Q: What does HSE06 give for a (110)-oriented Y<sub>5</sub>IrZn<sub>4</sub> surface (#123) (9.9 Å thin film)?
A: The calculated bandgap is 0.00 eV.

As measured, bulk Ta2Se (P4/nmm) has a band gap of 0 eV (a metal, no gap).
Q: What does rVV10 give for a two-dimensional crystal of Ta<sub>2</sub>Se (#129) (number of layers: 2)?
A: The calculated bandgap is 0.00 eV.

Task: estimate the PBEsol result for Sc3Au2Al3Zn (Cm).
Answer: calculated bandgap 0.00 eV

Task: estimate the r2SCAN+rVV10 result for the (001) face of chromium(II) bromide (CrBr<sub>2</sub>) (#136) (3.7 Å thin film).
Answer: calculated bandgap 0.77 eV

Q: What does PBEsol give for TaNb<sub>5</sub>S<sub>8</sub> (#6)?
A: The calculated bandgap is 0.00 eV.

Q: What does HSE06 give for a (010)-oriented SrZn<sub>2</sub>Al<sub>5</sub> surface (#71) (14.6 Å thin film)?
A: The calculated bandgap is 0.00 eV.

Q: What does HSE06 give for a (11-20)-oriented ZnAlSbTe surface (#160) (8.7 Å thin film)?
A: The calculated bandgap is 1.94 eV.

Measurements on HgO (Pnma) find a band gap of 2.2 eV (at an unstated temperature).
Task: estimate the r2SCAN+D3(BJ) result for montroydite (mercuric oxide).
Answer: calculated bandgap 1.37 eV